Calculations on Li18Cd11Sn9AsHS39 (space group P1) with r2SCAN meta-GGA yield a volume of 23.0 Å³/atom. With r2SCAN meta-GGA, we obtain for Rb5AgP2 (space group R-3m) a volume of 34.2 Å³/atom. Calculations on Hf2NiAl3 (space group R-3m) with r2SCAN meta-GGA yield a volume of 16.1 Å³/atom. With r2SCAN meta-GGA, we obtain for Na7Mg8Au7HfSn3Sb2O28 (space group P1) a volume of 12.3 Å³/atom. Calculations on NiAs-type magnesium selenide with r2SCAN meta-GGA yield a volume of 20.6 Å³/atom. With r2SCAN meta-GGA, we obtain for Na3In2V3O12 (space group Ia-3d) a volume of 12.7 Å³/atom. Calculations on KYAu4 (space group P6/mmm) with r2SCAN meta-GGA yield a volume of 25.7 Å³/atom. Calculations on LiGeSi3As4 (space group C2/m) with r2SCAN+rVV10 yield a volume of 22.8 Å³/atom. Calculations on Zr5Pb2B8 (space group P-6m2) with r2SCAN meta-GGA yield a volume of 13.4 Å³/atom. Calculations on VW (space group Imma) with r2SCAN meta-GGA yield a volume of 14.5 Å³/atom. With r2SCAN meta-GGA, we obtain for Pd3B (space group R-3c) a volume of 13.2 Å³/atom. As measured, Pd3B (Pnma) has a volume of 12.49 Å³/atom (diffraction). With r2SCAN meta-GGA, we obtain for TaWCoPb (space group I4/mmm) a volume of 19.1 Å³/atom. Calculations on Cu7Sn6Bi3 (space group R-3m) with r2SCAN+rVV10 yield a volume of 20.5 Å³/atom. With r2SCAN meta-GGA, we obtain for RhPb (space group P6/mmm) a volume of 21.0 Å³/atom. In the lab, it shows a volume of 20.61 Å³/atom (diffraction). With r2SCAN+rVV10, we obtain for Hg2ScIn3Sn2S12 (space group C2/m) a volume of 23.5 Å³/atom. Calculations on RbNaGe2O5 (space group P21/c) with HSE06 hybrid DFT yield a volume of 16.1 Å³/atom. Calculations on Ni15CrSi8O32 (space group C2/m) with r2SCAN+U yield a volume of 9.4 Å³/atom. With r2SCAN+rVV10, we obtain for Ba5Ir6B6 (space group I4/mmm) a volume of 22.4 Å³/atom. Calculations on CaAlSnN3 (space group Cm) with HSE06 hybrid DFT yield a volume of 14.1 Å³/atom. With r2SCAN meta-GGA, we obtain for CuAl (space group P213) a volume of 13.3 Å³/atom. Experimentally, CuAl (C2/m) has a volume of 14.03 Å³/atom (diffraction). With r2SCAN meta-GGA, we obtain for La4O4TeSe (space group P-3m1) a volume of 21.7 Å³/atom. Calculations on KBa23Co7O36(NO4) (space group C2) with HSE06 hybrid DFT yield a volume of 17.1 Å³/atom. Calculations on OsSbAs (space group Pmn21) with r2SCAN+rVV10 yield a volume of 19.1 Å³/atom. With r2SCAN meta-GGA, we obtain for Pt2Ga3 (space group P-3m1) (no spin) a volume of 16.4 Å³/atom. When Pt2Ga3 (P-3m1) is measured, the volume is 15.95 Å³/atom (diffraction). With r2SCAN meta-GGA, we obtain for Pr4Ni25 (space group R-3m) a volume of 13.2 Å³/atom. With r2SCAN+rVV10, we obtain for SrTh2N3F (space group R-3m) a volume of 17.0 Å³/atom. Calculations on skutterudite iron triantimonide with r2SCAN meta-GGA yield a volume of 24.3 Å³/atom. Calculations on Ra2FeCu3As4 (space group P42/mcm) with r2SCAN meta-GGA yield a volume of 22.2 Å³/atom. With r2SCAN meta-GGA, we obtain for Ti4CuO2 (space group Cmcm) a volume of 12.0 Å³/atom. Calculations on Sc4Rh3Sn (space group P4/mmm) with r2SCAN meta-GGA yield a volume of 18.0 Å³/atom. Calculations on TlCa3InTe4 (space group P3m1) with r2SCAN meta-GGA yield a volume of 33.4 Å³/atom. Calculations on CsTi9B12Sb6 (space group P-31m) with r2SCAN meta-GGA yield a volume of 15.8 Å³/atom.